wurtzite BN(11-20) surface, 5.1 Å film; LDA; electron affinity: 3.1 eV; vs experiment: BN (cubic, F-43m): electron affinity = -0.3 eV
4H-CdI2 (P63mc), sheet, 2 layers; HSE06@PBE; electron affinity: 3.7 eV
ordered W0.5Mo0.5Se2 (Pmmn), 2D sheet, 5 layers; r2SCAN+D3(BJ)-ATM; electron affinity: 4.0 eV
InGaSb2 (Pmn21), (100) surface, 8.9 Å film; PBEsol; electron affinity: 4.0 eV
Ca2PbO4(010) surface (Pbam), 14.6 Å film; PBEsol; electron affinity: 3.5 eV
half-Heusler YNiBi(110) surface (F-43m), 9.0 Å film; r2SCAN; electron affinity: 3.4 eV
wurtzite AlSb (P63mc), (11-20) surface, 13.0 Å film; LDA; electron affinity: 4.1 eV; vs experiment: AlSb (zincblende, F-43m): electron affinity = 3.65 eV
orthorhombic MgSiN2 (Pna21), (010) surface, 16.2 Å film; r2SCAN; electron affinity: 2.1 eV
LaYO3 (P3m1), (11-20) surface, 5.7 Å film; PBE; electron affinity: 1.4 eV
Zn4S3Se (Cm), (010) surface, 5.8 Å film; PBEsol; electron affinity: 3.5 eV
2H-SiC (P63mc), (10-10) surface, 8.0 Å film, hydrogen-capped; LDA; electron affinity: 2.3 eV
Cs2SiF6 (Fm-3m), (110) surface, 12.5 Å film; PBEsol; electron affinity: 1.2 eV
GaP(0001) surface (R-3m), 6.3 Å film; PBE; electron affinity: 3.0 eV; vs experiment: GaP (F-43m): electron affinity = 4 eV (300 K)
GaN(10-10) surface, 5.6 Å film; PBE+D3; electron affinity: 3.7 eV; vs experiment: electron affinity = 4.06 eV ((10-10) face, scanning tunnelling spectroscopy in vacuum)
β-Si3N4(0001) surface (P6_3/m), 4.4 Å film; WC; electron affinity: 4.7 eV; vs experiment: Si3N4 (amorphous): electron affinity = 2.1 eV
ZnTe(110) surface, 13.1 Å film; PBE; electron affinity: 3.7 eV; vs experiment: ZnTe (F-43m): electron affinity = 3.5 eV (approximate value)
ordered GeS0.5Se0.5, 2D sheet; HSEsol; electron affinity: 3.1 eV
Bi4Sb2Se6Te3, sheet; PBE; electron affinity: 4.8 eV
Ga2AlAs3(010) surface (Imm2), 18.3 Å film; optB88-vdW; electron affinity: 4.2 eV
ordered Sn0.5Ge0.5S0.5Se0.5 (Pm), 2D sheet, 1 layer; LDA (remark: doubtful); electron affinity: 3.4 eV
hawleyite (CdS), (110) surface plane, 14.5 Å film; PBE; electron affinity: 4.6 eV; vs experiment: CdS (P63mc): electron affinity = 4.5 eV (n-type)
LaLuO3(11-20) surface (P3m1), 7.5 Å film; PBE; electron affinity: 1.3 eV
YAlN2(11-20) surface (R-3m), 4.8 Å film; HSE06; electron affinity: 2.4 eV
SnHfS3(010) surface (Pnma), 7.4 Å film; PBEsol; electron affinity: 4.4 eV